Simulation summary

Compound & Symmetry & System & Method & Result & experimental value \\
\hline
Cd5S2SeTe2 & I-4m2 & +2.4% uniaxial strain along [001] & PBE & V/N 30.9 A^3/atom & - \\
cadmium telluride (CdTe) & - & uniaxially strained by -1.5% along [111] & LDA & V/N 33.3 A^3/atom & unstrained CdTe (F-43m): volume = 34.01 Å³/atom (diffraction) \\
Ga3 O7 P1 & R3m & biaxially strained by +3% in the (0001) plane, cell otherwise fixed & PBE & orientationally averaged effective hole mass (harmonic average) 3.247 m_0 & - \\
Fe1 Pt3 & P4/mmm & (001)-plane biaxial strain: +0.5% & PBEsol & a 3.885 Å; c 3.802 Å; theoretical density 18.55 g cm⁻³; average nearest-neighbour interatomic distance 2.718 Å; minimum first-shell distance around Fe 2.718 Å; longest center-to-vertex distance in the Fe coordination polyhedron 2.747 Å & unstrained Fe1 Pt3 (isoferroplatinum, Pm-3m): density = 18.42 g/cm³ (calculated from X-ray cell) \\